{"compound": "hexagonal ordered Hf0.5Ti0.5N", "space_group": "P-6m2, #187", "method": "DFT (PBEsol)", "bulk modulus [GPa]": 279}
{"compound": "orthorhombic CLi", "space_group": "Immm, #71", "method": "DFT (PBEsol)", "bulk modulus [GPa]": 44, "experiment": "bulk modulus 39 GPa (powder, synchrotron XRD in a diamond anvil cell)"}
{"compound": "cubic lithium hydride", "space_group": "Fm-3m, #225", "system": "pressure: 20 GPa", "method": "DFT (PBEsol)", "bulk modulus [GPa]": 98, "experiment": "LiH (Fm-3m) at ambient pressure: bulk modulus 32.4 GPa"}
{"compound": "CuAu-ordered Ga0.5Al0.5N", "system": "-1% (001) biaxial strain", "method": "DFT (PBEsol)", "bulk modulus [GPa]": 203}